First-principles data

Q: What does PBE+U give for RbCoP3O9 (P-6c2)?
A: The net magnetization is 0.00 Bohr magnetons per atom.

Task: estimate the PBEsol result for Li₂FeTe₂ (No. 115) (-1% isotropic strain within the (001) plane) (remark: not the ground state).
Answer: net magnetization 0.78 Bohr magnetons per atom

Task: estimate the PBEsol result for MgCoO₂ (No. 31) (+1% isotropic strain within the (010) plane).
Answer: net magnetization 0.75 Bohr magnetons per atom

Task: estimate the WC result for CaMnSO₂ (No. 123) (at p = 6 GPa).
Answer: net magnetization 0.00 Bohr magnetons per atom

Q: What does PBEsol give for Ba₂FeVO₆ (No. 25)?
A: The net magnetization is 0.38 Bohr magnetons per atom.

Q: What does rev-vdW-DF2 give for NbNi₄Sn (No. 216) (in the ZrNi₄Sn lattice)?
A: The net magnetization is 0.14 Bohr magnetons per atom.

Task: estimate the PBE result for V₃FeCo₂C (No. 227).
Answer: net magnetization 0.20 Bohr magnetons per atom

Task: estimate the PBE0 result for α-gadolinium metaborate.
Answer: net magnetization 0.70 Bohr magnetons per atom

Q: What does PBEsol give for MnGa2O4 (Fd-3m)?
A: The net magnetization is 0.00 Bohr magnetons per atom.

Task: estimate the optB88-vdW result for MgSn₂CoO₄ (No. 6).
Answer: net magnetization 0.00 Bohr magnetons per atom

Q: What does r²SCAN give for LuPrSn6 (P4/mmm) (-0.8% biaxial strain in the (001) plane)?
A: The net magnetization is 0.32 Bohr magnetons per atom.

Q: What does PBEsol give for trichromium silicide (Cr₃Si) (No. 225) (+2% isotropic strain within the (110) plane) (remark: doubtful)?
A: The net magnetization is 0.32 Bohr magnetons per atom.

Task: estimate the PBE+U result for Ca₆VCo₃O₁₂ (No. 5).
Answer: net magnetization 0.09 Bohr magnetons per atom

Q: What does PBEsol give for La2MnHfO6 (P4/mmm)?
A: The net magnetization is 0.26 Bohr magnetons per atom.

Q: What does BLYP give for FeCoPdNi (No. 47)?
A: The net magnetization is 1.38 Bohr magnetons per atom.
In the lab, FeCoPdNi (alloy, Fm-3m) shows a saturation moment per atom of 1.453 μB (50 K, isothermal magnetization).

Task: estimate the PBE result for CsYCr₂O₆ (No. 123).
Answer: net magnetization 0.40 Bohr magnetons per atom

Task: estimate the PBEsol+U result for KCoO₂ (No. 82) (+1.5% isotropic strain within the (001) plane).
Answer: net magnetization 0.00 Bohr magnetons per atom

Q: What does PBE give for ZrVN2 (P4/mmm)?
A: The net magnetization is 0.34 Bohr magnetons per atom.

Q: What does SCAN give for iron arsenide (FeAs) (No. 194) (remark: not the ground state)?
A: The net magnetization is 0.92 Bohr magnetons per atom.

Task: estimate the LDA (VWN) result for Mn₂Co₃Au₃ (No. 115).
Answer: net magnetization 1.46 Bohr magnetons per atom

Task: estimate the RPBE result for WTiV₂O₈ (No. 6) (+1.8% [010]/[001] shear strain).
Answer: net magnetization 0.27 Bohr magnetons per atom

Q: What does PBE+U give for Ca₄Fe₇Ni₂O₁₇ (No. 1)?
A: The net magnetization is 0.27 Bohr magnetons per atom.

Q: What does TPSS give for BaNi₂PAs (No. 99) (ferromagnetic (110) planes stacked antiferromagnetically)?
A: The net magnetization is 0.00 Bohr magnetons per atom.

Task: estimate the PBEsol result for PdFe₂ (No. 164).
Answer: net magnetization 1.93 Bohr magnetons per atom

Q: What does revPBE give for Co2FeAl (Fm-3m)?
A: The net magnetization is 1.25 Bohr magnetons per atom.
Experimentally, it has a saturation moment per atom of 1.317 μB.

Task: estimate the PBEsol result for CoNi₂Cu (No. 10) (-2.4% isotropic strain within the (010) plane).
Answer: net magnetization 0.69 Bohr magnetons per atom

Task: estimate the PBE+U result for MgNi₄O₅ (No. 123).
Answer: net magnetization 0.20 Bohr magnetons per atom

Task: estimate the r²SCAN result for Ba₄CrRe₂O₁₂ (No. 166).
Answer: net magnetization 0.10 Bohr magnetons per atom

Task: estimate the PBE result for WVSeTe₃ (No. 156) (in the WMoSeTe₃ lattice).
Answer: net magnetization 0.14 Bohr magnetons per atom

Task: estimate the LDA result for MnS (Fm-3m) (remark: not the ground state).
Answer: net magnetization 2.07 Bohr magnetons per atom

Task: estimate the LDA result for VSTe (No. 156).
Answer: net magnetization 0.29 Bohr magnetons per atom

Q: What does PBE give for Sc₂CrFeB₄ (No. 59)?
A: The net magnetization is 0.00 Bohr magnetons per atom.